First-principles data

With r²SCAN, we obtain for tetragonal FeV2O4 in I4_1/amd a formation energy of -2.31 eV/atom.

With r²SCAN, we obtain for monoclinic Zr4Pt3Be2Si3 in Pm a volume of 15.7 Å³/atom.

With r²SCAN, we obtain for orthorhombic TiV2O7 in Amm2 a formation energy of -2.68 eV/atom.

Calculations on triclinic Cs2FeSbSe4 in P-1 with r²SCAN+rVV10 yield a formation energy of -0.88 eV/atom.

With r²SCANh, we obtain for K2AgF6 in I4/mmm a theoretical least direct gap of 1.55 eV and a density of 3.54 g/cm³.

With r²SCAN, we obtain for tetragonal Ra2BaWO6 in I4/m a density of 8.25 g/cm³, an energy above competing phases of -11 meV/atom and a cohesive energy of 5.85 eV/atom.

With r²SCAN+rVV10, we obtain for rhombohedral Ni3TeO6 in R3 a formation energy of -1.23 eV/atom. Experiment gives Ni3TeO6 (R3) a formation enthalpy of -1265 kJ/mol, or -1.311 eV/atom (powder, 298 K, transpiration vapour pressure).

With r²SCAN, we obtain for URh2GaSi in P4/nmm a density of 10.52 g/cm³, an energy above competing phases of -2 meV/atom, a cohesive energy of 5.61 eV/atom and a states at Fermi level of 0.63 per eV per atom.

Calculations on Ba3Fe8Ge2As6 in Amm2 with r²SCAN yield a formation energy of -0.45 eV/atom.

Calculations on orthorhombic ScSeI in Pmmn with r²SCAN+rVV10 yield a density of 4.51 g/cm³, an energy above competing phases of -3 meV/atom and a cohesive energy of 4.53 eV/atom.

Calculations on hexagonal YPt3Ga2 in P6/mmm with r²SCAN yield a formation energy of -0.97 eV/atom.

With r²SCAN+rVV10, we obtain for orthorhombic CsAuTe in Pmma a bulk modulus of 17 GPa.